* MgCdCl4 (space group C2/m), sheet, 3 layers: PBEsol+D3(BJ) computed band-gap energy 3.88 eV
* Fe<sub>2</sub>Co (space group No. 69), (001) surface plane, d<sub>slab</sub> = 12.1 Å: PBE computed band-gap energy 0.00 eV
* antimony selenide (space group No. 62): HSE06@PBE computed band-gap energy 1.25 eV; vs expt.: band gap = 1.2 eV (orthorhombic, 0 K, approximate)
* LiNbO3-type lithium tantalate, (11-20) surface plane, d<sub>slab</sub> = 10.4 Å: HSE06 computed band-gap energy 5.03 eV; vs expt.: bulk LiTaO3 (R3c): band gap = 4.7 eV
* In<sub>2</sub>B<sub>2</sub>As<sub>3</sub>P (space group No. 42): PBE computed band-gap energy 0.00 eV
* HfZrSi<sub>2</sub>O<sub>8</sub> (space group No. 82): PBE0@PBE computed band-gap energy 7.14 eV
* IrCoSi<sub>2</sub> (space group No. 4), (001) surface plane, d<sub>slab</sub> = 13.7 Å: PBEsol computed band-gap energy 0.00 eV
* Li3LaCSe (space group P3m1), (11-20) surface, 10.1 Å film: PBE computed band-gap energy 0.98 eV
* epsilon-cobalt monosilicide, (001) surface plane, d<sub>slab</sub> = 6.7 Å: RPBE computed band-gap energy 0.00 eV
* lead selenide (space group No. 63), sheet, 2 layers thick: HSE06@PBE computed band-gap energy 1.56 eV; vs expt.: bulk PbSe (phase not stated): band gap = 0.27 eV (bulk)
* CV2, (10-10) film, about 10 Å thick, with W for the outermost V: optB86b-vdW computed band-gap energy 0.00 eV
* MgZn<sub>2</sub>O<sub>3</sub> (space group No. 44), (010) surface plane, d<sub>slab</sub> = 14.7 Å: HSE06 computed band-gap energy 3.19 eV; vs expt.: MgZn2O3 (alloy, P63mc): band gap = 3.99 eV (film, optical transmission)